Mg2Ge2N3Cl3 in R3, on the lattice of Cd2Ge2N3Cl3 by HSE06@PBE => computed E$_{gap}$ 2.59 eV
Föppl-structure LiO by GW (G0W0@PBE) => computed E$_{gap}$ 5.31 eV [experimental value: optical gap 3.0 eV (powder, 295 K, UV/Vis diffuse reflectance)]
KSrCO$_3$F in P-6m2, on the lattice of KCaCO3F by B3LYP => computed E$_{gap}$ 6.45 eV [experimental value: unstrained KSrCO3F (P-6m2): optical gap 6.36 eV (single crystal, UV transmission cut-off wavelength)]
TiW$_4$Ru$_5$ in P4/mmm, +0.8% biaxial strain in the (001) plane by DFT-r2SCAN => computed E$_{gap}$ 0.00 eV
HfTaSSe$_3$, 2D sheet, -1.6% biaxial strain in its plane by DFT-PBEsol => computed E$_{gap}$ 0.00 eV
ordered In$_{0.4}$Ga$_{0.6}$P$_{0.4}$As$_{0.6}$ in Cm, +1% biaxial strain in the (010) plane by HSE06@PBE => computed E$_{gap}$ 1.03 eV
cubic BAs by HSE06@PBE => computed E$_{gap}$ 1.84 eV [experimental value: band gap 1.82 eV (cubic (zinc blende), single crystal, 300 K, UV-visible absorption)]
AuTe2I in Pmma, -2.4% uniaxial strain along [010], other dimensions held by DFT-r2SCAN => computed E$_{gap}$ 0.00 eV